Calculated properties

- AgBi3O6 (P2/m), on the lattice of CuBi3O6: HSE06 theoretical smallest direct gap 1.720 eV
- SrClI (Pnma): GW (G0W0@r²SCAN) theoretical smallest direct gap 5.818 eV
- Sr6SeTe5 (C2/m): r²SCAN0 theoretical smallest direct gap 3.934 eV
- ZnPb3STe2Se (Pm, #6), +1.2% strain applied along the [001] axis: HSE03 theoretical smallest direct gap 1.136 eV
- CuNa2RbO2 (I4/mmm, #139), at the lattice parameters of CsNa2CuO2: DSH theoretical smallest direct gap 5.826 eV
- Zn7CdSe2Te6 (Pmm2, #25), biaxially strained by -1.6% in the (010) plane: HSE06 theoretical smallest direct gap 1.893 eV
- GaIn3PAs3 (P3m1, #156): PBE0 theoretical smallest direct gap 1.106 eV
- InAl3P3As (Pmm2), -0.75% biaxial strain in the (001) plane: HSE06 theoretical smallest direct gap 2.244 eV
- 1T-HfSe2, +1.6% strain applied along the [1-100] axis: rVV10 theoretical smallest direct gap 1.235 eV; vs expt.: unstrained HfSe2 (1T, P-3m1): smallest direct gap 2.02 eV (reflectivity)
- zincblende CdS, -2% strain applied along the [001] axis: HSE06 theoretical smallest direct gap 1.857 eV; vs expt.: unstrained CdS (sphalerite, F-43m): band gap 2.42 eV (298 K)
- AgCaSeI (R-3m, #166): HSE06+D3 theoretical smallest direct gap 2.551 eV
- Al2InN3 (P-3m1, #164), under uniaxial strain of +3% in the [1-100] direction, other dimensions fixed: B3LYP theoretical smallest direct gap 4.264 eV
- MgRaSbH (P3m1, #156): WC theoretical smallest direct gap 2.002 eV
- BeCaSe2 (I-42d, #122): rSCAN theoretical smallest direct gap 2.873 eV
- GaAsS4 (I-4), on the lattice of AlAsS4: PBE0 theoretical smallest direct gap 4.028 eV
- r-BN (R3m, #160), -1% strain applied along the [11-20] axis: LDA theoretical smallest direct gap 4.578 eV; vs expt.: BN (hexagonal (layered), P63/mmc): smallest direct gap 6.42 eV (film, 300 K, photocurrent excitation spectroscopy)
- Pb2TeI2 (R-3m): DD-RSH-CAM theoretical smallest direct gap 2.195 eV
- CdAg2GeS4 (I-42m, #121), at the lattice parameters of Ag2CdSnS4: HSE06 theoretical smallest direct gap 1.587 eV; vs expt.: unstrained CdAg2GeS4 (Pna21): band gap 2.32 eV (UV/vis/NIR diffuse reflectance)
- MgCdTe2 (P-4m2): PBEsol0 theoretical smallest direct gap 2.832 eV
- MgSnGe2O6 (R3): r²SCAN+rVV10 theoretical smallest direct gap 3.271 eV
- TlO3Cl (R3m): HSE06 theoretical smallest direct gap 5.665 eV
- ZrAl2PbO6 (P-3m1, #164): MN15-L theoretical smallest direct gap 1.463 eV
- MgCdZn2Se4 (R3m): DSH theoretical smallest direct gap 2.724 eV
- hexagonal HgO: B3PW91 theoretical smallest direct gap 3.120 eV